Calculated properties

| Formula | Space group | System | Functional | Result | experiment |
|---|---|---|---|---|---|
| PtSr2 | Pa-3 | - | PBE | volume 35.4 Å³ per atom | - |
| VOBrCl | C2 | - | r2SCAN+rVV10 | largest atomic moment 0.71 μB; magnetisation 0.00 T; lead of parallel spins over the best other order -10 meV per magnetic atom | - |
| Hf2IrAl3 | P63/mmc | - | r2SCAN | density 10.50 g/cm³; energy above competing phases -23 meV/atom; cohesive energy 5.89 eV/atom; states at Fermi level 0.54 per eV per atom | - |
| Al3NiY | Pnma | - | r2SCAN | density 4.38 g/cm³; energy above competing phases -4 meV/atom; cohesive energy 4.54 eV/atom; states at Fermi level 0.37 per eV per atom | - |
| skutterudite Ru4LaSb12 | - | - | r2SCAN | volume 23.9 Å³ per atom | - |
| manganese ditelluride | Pnnm | - | r2SCAN+rVV10 | shear modulus 23.2 GPa; Young's modulus 58.5 GPa | - |
| Zn2RuLi | Fm-3m | - | r2SCAN | density 7.52 g/cm³; cohesive energy 2.82 eV/atom; states at Fermi level 0.41 per eV per atom | - |
| ZnRb2SiTe4 | C2 | - | r2SCAN | calculated band gap 1.88 eV | - |
| Bi2CaSrCs2 | P2_1/m | - | r2SCAN+rVV10 | net moment 0.00 μB per atom | - |
| VTiZr2O8 | I-42m | - | r2SCAN | density 5.41 g/cm³; energy above competing phases 116 meV/atom; cohesive energy 6.86 eV/atom | - |
| cobalt metavanadate | I4/mmm | - | r2SCAN+U | largest atomic moment 2.48 μB; magnetisation 0.00 T; lead of parallel spins over the best other order -14 meV per magnetic atom | CoV2O6 (C2/m): ordered moment 4.77 μB (for Co, 4 K, neutron powder diffraction); CoV2O6 (P-1): saturation moment per atom 0.3222 μB (powder, in a saturating field, 2 K, magnetisation isotherm) |
| ZnNa2S2 | Ibam | - | r2SCANh | calculated band gap 3.71 eV | - |
| SnZrF6 | Fm-3m | - | HSE06 | calculated band gap 5.50 eV | - |
| lithium calcium borate | P6_3/m | compare: elements | LDA | volume in LDA 10.85 Å³ per atom; formation energy in LDA -2.931 eV per atom | LiCaBO3 (Pbca): volume 10.30 Å³/atom (diffraction) |
| SnPbSe2 | R3m | - | HSE06 | calculated least direct gap 0.40 eV | - |
| Mn2NaCsAs2 | P4/nmm | - | r2SCAN+rVV10 | density 4.45 g/cm³; energy above competing phases 53 meV/atom; cohesive energy 3.12 eV/atom; states at Fermi level 0.19 per eV per atom | - |
| lithium ferrite | F-43m | - | r2SCAN+U | density 4.64 g/cm³ | Li0.5Fe2.5O4 (P4332): density 4.75 g/cm³ (ordered structure, x-ray) |
| Fe4Ac3LaO12 | P4_2/nmc | - | HSE06 | calculated band gap 3.70 eV | - |
| disilyl telluride | Fmm2 | - | r2SCAN+rVV10 | net moment 0.00 μB per atom | - |
| Mn5Cl8 | P-3m1 | - | r2SCAN+U+rVV10 | density 3.12 g/cm³; energy above competing phases 75 meV/atom | - |
| calcite-type AlBO3 | R-3c | - | PBE0 | band gap by PBE0 8.73 eV | - |
| ZrLu2O3F4 | C2 | - | r2SCAN | energy of formation -4.11 eV per atom | - |
| HfLu2CaO6 | Pc | - | r2SCAN | density 8.56 g/cm³; energy above competing phases 46 meV/atom; cohesive energy 7.13 eV/atom | - |
| PbInBaH | P3m1 | - | HSE06 | volume 27.5 Å³ per atom | - |